Formula & Space group & Functional & Result & measured \\
\hline
ScAl$_2$Si & Cmcm, #63 & r2SCAN meta-GGA & λ 0.408; mean free path of electrons at room temperature 7.183 nm & - \\
Tl$_2$PdHgCl$_6$ & C2/m, #12 & GGA-PBEsol & lowest zone-centre optic mode frequency (negative when imaginary) 24.24 1/cm; mean high-frequency relative permittivity 4.601; static refractive index n(0) averaged over directions 2.145 & - \\
zinc-blende HgSe & F$\bar{4}$3m, #216 & GGA-PBEsol & atomic volume 28.9 Å3/atom & volume = 28.15 Å³/atom (diffraction) \\
HfTaNbMo$_3$ & Cmm2, #35 & r2SCAN meta-GGA & calculated band gap 0.00 eV & - \\